DFT results

Task: estimate the r²SCAN result for BaBr3Cs [Pnma].
Answer: cell volume per atom 40.6 A^3/atom

Task: estimate the r2SCANh result for BCdLiO3 [P-6].
Answer: cell volume per atom 10.8 A^3/atom
Measurements on BCdLiO3 (P-6) find a volume of 10.83 Å³/atom (diffraction).

Task: estimate the r²SCAN result for C4InV5 [R-3m].
Answer: cell volume per atom 10.7 A^3/atom

Q: What does r2SCAN+rVV10 give for MgSiTe3 [Pcca]?
A: The cell volume per atom is 34.0 A^3/atom.

Q: What does r²SCAN give for Ni3Pb2S2 [R-3m]?
A: The cell volume per atom is 17.8 A^3/atom.
As measured, Ni3Pb2S2 (R-3m) has a volume of 17.51 Å³/atom (diffraction).

Q: What does r2SCAN+U give for Sr2Co2O5 [Cc]?
A: The cell volume per atom is 13.3 A^3/atom.
Experiment gives Sr2Co2O5 (Ima2) a volume of 13.36 Å³/atom (diffraction).

Q: What does r2SCAN+rVV10 give for La10Te9 [P4/m]?
A: The cell volume per atom is 34.9 A^3/atom.

Q: What does r2SCAN+U give for F6FeKPd [Pnma]?
A: The cell volume per atom is 15.1 A^3/atom.

Q: What does r²SCAN give for Ir2PdB3 [P63/mmc]?
A: The cell volume per atom is 10.7 A^3/atom.

Task: estimate the r2SCAN+rVV10 result for CrVO(PO4) [C2/c].
Answer: cell volume per atom 10.8 A^3/atom

Task: estimate the r2SCANh result for Cs2S3Sn [C2/m].
Answer: cell volume per atom 37.1 A^3/atom

Q: What does r²SCAN give for MnO9P3Tl [Pnma]?
A: The cell volume per atom is 15.2 A^3/atom.

Q: What does r²SCAN give for Na5FeS4 [I-42m]?
A: The cell volume per atom is 23.2 A^3/atom.

Q: What does r²SCAN give for CoFeKO4 [Cc]?
A: The cell volume per atom is 16.0 A^3/atom.

Task: estimate the r²SCAN result for BiRbS2 [R-3m].
Answer: cell volume per atom 28.9 A^3/atom

Task: estimate the PBE result for Na2O4Se [I-42d].
Answer: cell volume per atom 16.2 A^3/atom
As measured, Na2O4Se (Fddd) has a volume of 13.94 Å³/atom (diffraction).